Simulation summary

When trigonal In$_3$GaSe$_3$S (P3m1) (-0.8% biaxial strain in the (0001) plane) is calculated with PBE+D3(BJ), the electron effective mass is 0.10 m_0.
We ran DFT-PBEsol on TiTaGe2 (Pmm2) and found that its maximum first-shell bond length around tantalum is 2.992 Å.
We ran PW91 on tetragonal Fe$_3$Co$_2$Ni$_7$ (P$\bar{4}$m2) (-1.2% biaxial strain in the (001) plane) and found that its net magnetization is 1.3 μ_B/atom.
When InGa2AlAs4 (P-4m2) (-1.2% uniaxial strain along [100]) is calculated with DFT-PBEsol, the unit-cell parameter c is 11.62 Å, the calculated density is 5.053 g/cm³, the average nearest-neighbor distance is 2.474 Å, the min. As–1NN distance is 2.450 Å, the maximum first-shell bond length around arsenic is 2.599 Å and the average transverse strain is 0.299 %.
When monoclinic Na$_2$CoSnO$_4$ (C2/m) (-2% biaxial strain in the (001) plane) is calculated with DFT (r2SCAN) (remark: doubtful), the directional harmonic mean hole mass ⟨1/m$_h$*⟩⁻¹ is 5.476 m_0.
When monoclinic ZrTiNb$_2$N$_4$ (C2/m) (+2% uniaxial strain along [100], other dimensions held) is calculated with AM05, the DOS near E$_F$ (about ±0.2 eV) is 0.360 states/eV per atom.
We ran RPBE on ScZnTlC2 (P-4m2) (at 10 GPa) and found that its volume is 16 Å^3/atom.
When TiCoPt2Al2 (Amm2) is calculated with DFT (r2SCAN), the net magnetization is 0.2 μ_B/atom.
We ran DFT (r2SCAN) on orthorhombic SrEu (Cmmm) (+4.5% shear strain between [010] and [001]) and found that its net magnetization is 0.0 μ_B/atom.
When rhombohedral HfNbCSi (R3m) is calculated with DFT (r2SCAN), the calculated energy gap is 0.0 eV.
When cinnabar (mercuric sulfide) (P3$_2$21) (-2.25% biaxial strain in the (10-10) plane) is calculated with PET-MAD-S 1.6+D3(BJ) (machine-learned potential), the E$_{strain}$ is 3.792 meV/atom and the average in-plane stress (tensile positive) is -1.249 GPa.
We ran PET-OMAD-S (machine-learned potential) on orthorhombic tantalum(V) oxide (Pmmn) (-0.75% uniaxial strain along [010]) (remark: doubtful) and found that its volume is 14 Å^3/atom. Experimentally, unstrained Ta2O5 (Pmmm) has a volume of 12.73 Å³/atom (diffraction).
We ran DFT-PBEsol on Li4PCl (R-3m) (+2% biaxial strain in the (0001) plane, other dimensions held) and found that its average nearest-neighbor distance is 2.469 Å, its min. P–1NN distance is 2.352 Å and its maximum first-shell bond length around phosphorus is 2.508 Å.
We ran DFT-PBE on Ti (Fm-3m) and found that its volume is 17 Å^3/atom. When Ti (P63/mmc) is measured, the volume is 17.66 Å³/atom (diffraction).
When hexagonal TaNbMoP$_3$ (P$\bar{6}$) is calculated with DFT-PBE, the DOS near E$_F$ (about ±0.2 eV) is 0.424 states/eV per atom.
We ran DFT-PBE on monoclinic MnCoOS (Cm) (+2% uniaxial strain along [010]) (remark: doubtful) and found that its maximum first-shell bond length around manganese is 2.122 Å.